MgZn3S4 (P3m1, No. 156) | r2SCANh | theoretical largest E_g near the Fermi energy: 3.455 eV | theoretical E_LUMO − E_HOMO: 3.455 eV; vs experimental value: Zn0.75Mg0.25S (alloy, P63mc): band gap 3.95 eV (film, 300 K, optical transmission)
Fr2SiCl6 (Fm-3m, No. 225) | r2SCAN0 | theoretical largest E_g near the Fermi energy: 5.803 eV | theoretical E_LUMO − E_HOMO: 5.803 eV
BeO (P42/mnm, No. 136), Be-site Fe (Fe_Be), on 1 of 16 sublattice sites | SOGGA11 | theoretical largest E_g near the Fermi energy: 1.289 eV | theoretical E_LUMO − E_HOMO: 0.204 eV; vs experimental value: undoped BeO (P63mc): band gap 10.59 eV (ground-state structure, not zinc-blende)
high-pressure UO3, U-site Ta (Ta_U), on 1 of 8 sublattice sites | DFT-r2SCAN (remark: doubtful) | theoretical largest E_g near the Fermi energy: 1.313 eV; vs experimental value: undoped UO3 (Pm-3m): band gap 2.17 eV (experimental value quoted from Idriss)
MgO8Cl2 (P21/c), S substituting for O (site 4 of 4), 1 in 32 | DFT-PBEsol (remark: doubtful: the cell isn't fully relaxed) | theoretical largest E_g near the Fermi energy: 3.541 eV | theoretical E_LUMO − E_HOMO: 3.541 eV
Sr4SnO6 (R-3c) | LC-ωPBE | theoretical largest E_g near the Fermi energy: 10.14 eV | theoretical E_LUMO − E_HOMO: 10.14 eV
YFe2O4 (C2/m, No. 12), neutral native Fe interstitial (Fe_i), 28 atoms/cell | HISS | theoretical largest E_g near the Fermi energy: 1.794 eV | theoretical E_LUMO − E_HOMO: 1.794 eV | net spin magnetic moment per cell: 4 Bohr magnetons | max. atomic spin moment m_s: 4.087 Bohr magnetons
CdHg2ZnTe4 (P-4m2, No. 115) | HSE03 | theoretical largest E_g near the Fermi energy: 0.621 eV | theoretical E_LUMO − E_HOMO: 0.621 eV